DFT results

- Sc5N4 (C2/m, no. 12): r²SCAN mean atomic volume 13 A^3/atom
- Ru4U3P4 (Immm, no. 71): r²SCAN mean atomic volume 16 A^3/atom
- KZnP (P63/mmc): r²SCAN mean atomic volume 24 A^3/atom; vs expt.: volume 24.48 Å³/atom (diffraction)
- NiAs-type nickel bismuthide: PBEsol mean atomic volume 19 A^3/atom
- Mg4CdTe5 (I-4): HSEsol mean atomic volume 33 A^3/atom
- Ba4Nb2WO12 (R3m): r²SCAN mean atomic volume 14 A^3/atom
- CuPt-type GaInP2: HSE06 mean atomic volume 23 A^3/atom
- TaNi6In (P63/mmc): r2SCAN+rVV10 mean atomic volume 12 A^3/atom
- wolframite-type InVO4 (P2/c): r²SCAN mean atomic volume 11 A^3/atom; vs expt.: InVO4 (Cmcm): volume 13.53 Å³/atom (diffraction)
- Ga4CdAs4S (R3m, no. 160): r2SCANh mean atomic volume 23 A^3/atom
- magnesium hydroxychloride (P6_3mc, no. 186): HSE06+D3 mean atomic volume 12 A^3/atom
- MgTiN2 (R-3m): r²SCAN mean atomic volume 10 A^3/atom
- Co5Fe (Cmmm, no. 65): r²SCAN mean atomic volume 11 A^3/atom
- zinc-blende manganese telluride: r²SCAN mean atomic volume 31 A^3/atom; vs expt.: MnTe (P63/mmc): volume 26.62 Å³/atom (diffraction)
- AlFeMn (P6_3/mmc, no. 194): r2SCAN+rVV10 mean atomic volume 13 A^3/atom
- ZnAlAsS (I212121): r²SCAN mean atomic volume 21 A^3/atom
- V2F7 (C2/c, no. 15): r2SCAN+U mean atomic volume 14 A^3/atom
- Cs2Cu2ZrSe4 (C222): r2SCAN+rVV10 mean atomic volume 28 A^3/atom
- iodic acid (P2_12_12_1, no. 19): HSE06+D3 mean atomic volume 12 A^3/atom; vs expt.: volume 12.29 Å³/atom (diffraction)
- Sr2Bi3Nb3O14 (P-1): r²SCAN mean atomic volume 16 A^3/atom
- SrLaMnNbO6 (Pc): r2SCAN+U mean atomic volume 13 A^3/atom
- AlNaP2S6 (P-31c, no. 163): r²SCAN mean atomic volume 22 A^3/atom
- Al2Fe21B6 (Fm-3m, no. 225): r²SCAN mean atomic volume 10 A^3/atom
- Mn3ReHf2 (P6_3/mmc, no. 194): r²SCAN mean atomic volume 16 A^3/atom